compound	symmetry	system	functional	remark	result	experiment
wurtzite GaP	P6_3mc	biaxial ε_∥ = +1%, (10-10) plane	DFT-LDA	without LO-TO splitting	top optical phonon 369 cm-1	unstrained GaP (zinc blende, F-43m): highest zone-centre phonon 367 cm⁻¹ (Raman spectroscopy)
TaNbO5	Pm	-2% uniaxial strain along [001]	DFT (PBE)	-	theoretical smallest direct gap 2.855 eV	-
TaHf6B7	C2/m	-	PET-OMat-S (machine-learned potential)	-	volume 13.8 Å³/atom	-
ZnCdSi2O6	R3	+4.5% biaxial strain parallel to (0001), zero out-of-plane strain	DFT (r2SCAN)	-	energy relative to the unstrained cell 58.77 meV/atom; mean in-plane stress, positive in tension 19.94 GPa	-
Cr3PdN	Pm-3m	-	DFT (PBEsol)	doubtful	bulk modulus 286 GPa	-
Ge3C	P-6m2	-	DFT (r2SCAN)	doubtful: it includes the strain energy of another functional's geometry	energy of formation 0.59 eV/atom	-
HfO2	P42/nmc	+1.5% biaxial strain in the (001) plane	DFT (PBEsol)	-	volume 11.1 Å³/atom	unstrained HfO2 (P21/c): volume 11.53 Å³/atom (diffraction)
NiSi2	Fm-3m	-	DFT (PBEsol)	-	density of states within about 0.2 eV of the Fermi level 0.294 states/eV per atom; mean Fermi velocity 6.674 10⁵ m/s	-
TaSbSe5	I4mm	-	MACE-MPA-0 (machine-learned potential)	-	volume 47.4 Å³/atom	-
CaFCl	P4/nmm	biaxial ε_∥ = +1.5%, (001) plane	MACE-MPA-0 (machine-learned potential)	-	energy relative to the unstrained cell 1.951 meV/atom; mean in-plane stress, positive in tension 1.172 GPa	-
NbTaLi2O6	R3	biaxial ε_∥ = +1.5%, (0001) plane	DFT (PBE)	-	volume 11.8 Å³/atom	-
Fe2TiHfH2	Amm2	-	DFT (PBE)	-	net moment 0.07 μB/atom	-
TaScO4	P2_1	fixed YTaO4 cell	DFT (PBEsol)	doubtful	hole mass (harmonic mean over directions) 1.911 m_e	-
Al4As3Sb	Pmm2	biaxial ε_∥ = -2.4%, (100) plane	PET-MAD-S 1.6 (machine-learned potential)	-	lowest optical phonon at the zone centre (negative if imaginary) 68.11 cm⁻¹	-
WVSi4	Cmmm	-1% [100] uniaxial strain	DFT (r2SCAN)	-	longest distance from V to its first shell of neighbours 2.591 Å; mean transverse strain 0.121 %	-
Al3In2As5	C2	-	SevenNet-l3i5+D3(BJ) (machine-learned potential)	-	volume 25.0 Å³/atom	-